First-principles data

Task: estimate the DFT-r2SCAN result for VPd$_{5}$ intermetallic (space group P4/nmm).
Answer: average volume per atom 14.6 Å³/atom

Q: What does r2SCAN+rVV10 give for MgHg3O4 (space group C2)?
A: The average volume per atom is 14.1 Å³/atom.

Task: estimate the DFT-r2SCAN result for the zinc molybdenum oxide Zn$_{2}$MoO$_{5}$ (space group C2/c).
Answer: average volume per atom 14.7 Å³/atom

Q: What does vdW-DF-cx give for the vanadium molybdenum selenide V$_{2}$MoSe$_{6}$ (space group P6$_{3}$/mmc)?
A: The average volume per atom is 19.7 Å³/atom.

Task: estimate the r2SCAN+rVV10 result for In$_{2}$Ge$_{2}$S$_{3}$ (space group I2$_{1}$3).
Answer: average volume per atom 28.5 Å³/atom

Task: estimate the r2SCAN+U+rVV10 result for AgFeO(SeO$_{3}$) (space group Pbca).
Answer: average volume per atom 12.2 Å³/atom

Task: estimate the r2SCAN+U result for the sodium copper oxide Na$_{2}$Cu$_{3}$O$_{4}$ (space group C2/m).
Answer: average volume per atom 10.9 Å³/atom

Task: estimate the r2SCAN+rVV10 result for CuMgNiCoSe$_{4}$ (space group P3m1).
Answer: average volume per atom 17.5 Å³/atom

Task: estimate the DFT-r2SCAN result for Au2InSn2Si3 (space group R-3m).
Answer: average volume per atom 23.1 Å³/atom

Q: What does DFT-r2SCAN give for Zr$_{2}$Zn$_{2}$Sn intermetallic (space group C2/m)?
A: The average volume per atom is 19.4 Å³/atom.

Q: What does DFT-r2SCAN give for Lu$_{2}$Fe$_{9}$Ga intermetallic (space group P$\bar{6}$m2)?
A: The average volume per atom is 14.7 Å³/atom.

Task: estimate the DFT-r2SCAN result for the calcium titanium telluride CaTi$_{2}$Te$_{5}$ (space group P$\bar{1}$).
Answer: average volume per atom 31.3 Å³/atom

Task: estimate the r2SCAN+rVV10 result for GeSiS (space group P$\bar{1}$).
Answer: average volume per atom 22.3 Å³/atom

Task: estimate the DFT-r2SCAN result for the zirconium boride Zr$_{4}$B$_{33}$ (space group P$\bar{3}$m1) (spin-unpolarized).
Answer: average volume per atom 8.1 Å³/atom

Q: What does r2SCAN+rVV10 give for YBiHfO5 (space group P21/c)?
A: The average volume per atom is 14.1 Å³/atom.

Q: What does DFT-r2SCAN give for BaSn$_{2}$AsN (space group P$\bar{1}$)?
A: The average volume per atom is 26.9 Å³/atom.

Task: estimate the r2SCAN+rVV10 result for the tin niobium selenide SnNb$_{2}$Se$_{4}$ (space group P$\bar{3}$m1).
Answer: average volume per atom 22.1 Å³/atom

Task: estimate the DFT-r2SCAN result for TiRu3B2 (space group Pnma).
Answer: average volume per atom 11.2 Å³/atom

Q: What does r2SCAN+rVV10 give for the ruthenium tungsten oxide RuWO$_{4}$ (space group P$\bar{4}$2$_{1}$m)?
A: The average volume per atom is 10.8 Å³/atom.

Task: estimate the r2SCAN+U result for the chromium molybdenum oxide CrMoO$_{4}$ (space group Cmmm).
Answer: average volume per atom 10.6 Å³/atom

Q: What does r2SCAN+U give for the barium lanthanum vanadium oxide BaLaV$_{2}$O$_{6}$ (space group P4$_{2}$/mmc)?
A: The average volume per atom is 12.1 Å³/atom.

Task: estimate the r2SCAN+U+rVV10 result for NiSc$_{2}$SbO$_{6}$ (space group R3).
Answer: average volume per atom 12.3 Å³/atom

Task: estimate the DFT-r2SCAN result for Mg2MnRuN4 (space group I-4m2).
Answer: average volume per atom 9.6 Å³/atom

Task: estimate the HSEsol result for LiAlGeSe$_{4}$ (space group I$\bar{4}$).
Answer: average volume per atom 24.7 Å³/atom

Q: What does DFT-r2SCAN give for the zinc molybdenum oxide Zn$_{3}$MoO$_{6}$ (space group P$\bar{4}$2$_{1}$m)?
A: The average volume per atom is 11.7 Å³/atom.

Q: What does r2SCAN+rVV10 give for LiGeTe2 (space group P2/m)?
A: The average volume per atom is 28.1 Å³/atom.

Q: What does r2SCAN+U give for the barium nickel palladium oxide Ba$_{2}$NiPdO$_{5}$ (space group P2/m)?
A: The average volume per atom is 15.1 Å³/atom.

Task: estimate the r2SCAN+rVV10 result for SnWO5 (space group P-1).
Answer: average volume per atom 12.1 Å³/atom

In experiments on CuGaO2 (R-3m), the volume is 11.32 Å³/atom (diffraction).
Task: estimate the r2SCAN+U result for copper(I) gallium oxide (space group P$\bar{6}$m2).
Answer: average volume per atom 10.4 Å³/atom

Q: What does DFT-r2SCAN give for the tantalum boride Ta$_{7}$B$_{2}$ (space group I$\bar{4}$m2)?
A: The average volume per atom is 15.1 Å³/atom.

Q: What does DFT-r2SCAN give for NiCu3 (space group R-3m)?
A: The average volume per atom is 11.2 Å³/atom.

Q: What does DFT-r2SCAN give for VRu3Rh2Ir2 (space group Fmmm)?
A: The average volume per atom is 13.6 Å³/atom.